r2SCAN+rVV10 run on MnSn3O8 (space group Pmmm, orthorhombic) finished: incompressibility = 218 GPa
r2SCAN+rVV10 run on (H3O)HgF3 (space group R3c, rhombohedral) finished: incompressibility = 58 GPa
r2SCAN+rVV10 run on Heusler Ru2HfSn (space group Fm-3m, cubic) finished: incompressibility = 224 GPa
DFT-r2SCAN run on α-AlF3 (space group R-3c) finished: incompressibility = 47 GPa [experimental value: bulk modulus = 53.06 GPa (powder, 295 K, diamond-anvil X-ray diffraction)]
r2SCAN+rVV10 run on ZrSn2O4 (space group P2_1/c, monoclinic) finished: incompressibility = 63 GPa
r2SCAN+rVV10 run on K2Pt2In (space group C2/c, monoclinic) finished: incompressibility = 47 GPa
r2SCAN+rVV10 run on Li2H3IO6 (space group P21/m) finished: incompressibility = 56 GPa
r2SCAN+rVV10 run on AlGeSe4 (space group I-42m, tetragonal) finished: incompressibility = 27 GPa
DFT-r2SCAN run on CsLiBa2TiNb2O10 (space group C2/m, monoclinic) finished: incompressibility = 70 GPa
DFT-r2SCAN run on Ca2YAu3 (space group Cmmm, orthorhombic) finished: incompressibility = 66 GPa
DFT-r2SCAN run on ordered Cs0.5Li0.5CaReO5 (space group P4/nmm, tetragonal) finished: incompressibility = 39 GPa
r2SCAN+rVV10 run on alpha-PbO2-type SnO2 finished: incompressibility = 204 GPa [experimental value: bulk modulus = 199 GPa (powder, X-ray diffraction in a diamond anvil cell)]